Calculated properties

In2GaAlO6 (space group P-6m2), +2.4% uniaxial strain along [0001], other dimensions held by optB88-vdW → calculated smallest valence-to-conduction band gap at the same k-point 1.925 eV
cubic K3Bi (space group Fm-3m), +2% uniaxial strain along [110] by GW (G₀W₀@PBE) → calculated smallest valence-to-conduction band gap at the same k-point 0.624 eV
Ga2In6Te3Se5 (space group Pm), +2% biaxial strain in the (001) plane, other dimensions held by HSE06@PBE → calculated smallest valence-to-conduction band gap at the same k-point 0.210 eV
SiO2 (space group C2) by PBE0@PBE → calculated smallest valence-to-conduction band gap at the same k-point 8.308 eV; vs experiment: SiO2 (P42/mnm): optical gap 8.75 eV (single crystal, 290 K, optical absorption threshold)
ordered Sn0.25Ge0.75Te (space group Cm) by hybrid DFT (HSE06) → calculated smallest valence-to-conduction band gap at the same k-point 0.487 eV
GaN (space group P63/mmc) by PBE0@PBE → calculated smallest valence-to-conduction band gap at the same k-point 3.124 eV; vs experiment: GaN (hexagonal, P63mc): band gap 3.4 eV
ordered In0.5Al0.5Sb (space group P3m1), +1.5% uniaxial strain along [11-20], other dimensions held by GLLB-SC → calculated smallest valence-to-conduction band gap at the same k-point 0.763 eV
Hg3S2Se (space group C2) by HSE06+D3(BJ) → calculated smallest valence-to-conduction band gap at the same k-point 1.595 eV